Calculated properties

Tersoff (force field) predicts that Ge3Si (P3m1) (-0.5% uniaxial strain along [0001]) has a V/N of 21.9 Å³ per atom.
hybrid DFT (HSE06) gives wurtzite zinc telluride (#186) (biaxial ε<sub>∥</sub> = +1.6%, (0001) plane) a computed band-gap energy of 1.70 eV. In the lab, ZnTe (P63mc) shows a band gap of 2.3 eV (nanostructure, micro-photoluminescence of single nanowires at room temperature).